First-principles data

formula  space group  lab value  method  volume [Å³ per atom]
barium arsenide BaAs  P-62m  -  DFT (r2SCAN)  36.4
Ti2AlC MAX phase  P63/mmc  -  DFT (r2SCAN)  13.9
ilmenite-type magnesium metagermanate  R-3  volume = 9.67 Å³/atom (diffraction)  r²SCAN+rVV10  9.6
triclinic perovskite bismuth nickel oxide  -  -  r²SCAN+U  11.8
Zr2Co2Pb intermetallic  Cmmm  -  DFT (r2SCAN)  18.3
lanthanum bismuth oxide La2BiO2  I4/mmm  -  r²SCAN+rVV10  23.3
cobalt ruthenium silicide CoRu6Si  P4/mmm  -  DFT (r2SCAN)  13.1
C14 Laves phase DyMg2  P63/mmc  volume = 25.53 Å³/atom (diffraction)  DFT (r2SCAN)  25.7
delafossite CuAlO2  R-3m  volume = 10.04 Å³/atom (diffraction)  hybrid DFT (HSE06)  10.0
BaLaPb intermetallic  I4/mmm  -  DFT (r2SCAN)  41.2
Rh2O3  R-3c  -  DFT (PBEsol)  10.4
barium yttrium nickel oxide BaY2NiO5  Immm  volume = 13.65 Å³/atom (diffraction)  r²SCAN+U  13.7
beta-K2SO4-type dibarium silicate  -  volume = 15.84 Å³/atom (diffraction)  DFT (r2SCAN)  16.0
terbium manganese bromide Tb7MnBr12  R-3  -  DFT (r2SCAN)  32.0
neodymium iridium oxide Nd6IrO12  R-3  -  DFT (r2SCAN)  15.2
scandium zinc nitride Sc2ZnN  Cmcm  -  DFT (r2SCAN)  15.1